Task: estimate the HSE06, on the structure from r²SCAN+U, of the electrons alone, at long wavelengths result for tetragonal O4 V2 Zn1 in I41/a.
Answer: birefringence 0.056 and refractive index 2.133

Task: estimate the r2SCAN meta-GGA result for the (010) surface of monoclinic Ca1 La1 Mg1 O6 Ta1 in P21.
Answer: surface energy 1.46 J/m2

Q: What does r²SCAN+rVV10 give for the (110) surface of H3O2 in C2/c?
A: The surface energy is 0.30 J/m2.

Task: estimate the r2SCAN meta-GGA result for V3Sn in Cmcm.
Answer: volume 15.7 Å³/atom
When V3Sn (Pm-3n) is measured, the volume is 15.44 Å³/atom (diffraction).

Q: What does HSE06 hybrid DFT give for rhombohedral ordered In1.5Al0.5O3 in R-3?
A: The energy of formation is -1.99 eV/atom.

Task: estimate the r²SCAN with independent particles and HSE06's gap result for triclinic Au1 P1 S4 in P-1.
Answer: spread of the onset of absorption between polarisations 0.13 eV, electronic permittivity by independent particles 6.16, limiting solar efficiency of a film 500 nm thick 12.4 % and absorption coefficient at 589 nm 0.00 per μm

Q: What does r2SCAN meta-GGA give for the (001) surface of tetragonal Ca1 Cu2 Se4 Si1 in I-42m (remark: may be polar)?
A: The surface energy is 0.88 J/m2.

Q: What does phonons alone in r²SCAN, at 300 K give for Sc3ZnC in Imma?
A: The mean free path of electrons at 300 K in r2SCAN, with any correction for spin-orbit coupling is 1.6 nm and the phonon-limited resistivity at 300 K in r2SCAN, with any correction for spin-orbit coupling is 181.60 μΩ cm.

Task: estimate the HSE06 hybrid DFT result for orthorhombic Cd3 S2 Te1 in Fdd2.
Answer: theoretical least direct gap 1.67 eV

Task: estimate the r²SCAN+rVV10 result for HfPd15Sn4 in P4/mmm.
Answer: bulk modulus 181 GPa

Task: estimate the GW (G0W0@HSE06) result for orthorhombic Ge1 Te3 Zr1 in Pnma (start: HSE06).
Answer: theoretical band gap 0.38 eV

Q: What does HSE06+D3 give for orthorhombic Ba1 S3 Sn1 in Pnma?
A: The theoretical least direct gap is 1.97 eV, the density is 5.00 g/cm³ and the energy above competing phases is -31 meV/atom.
As measured, Ba1 S3 Sn1 (monoclinic) has a density of 4.14 g/cm³ (experimental).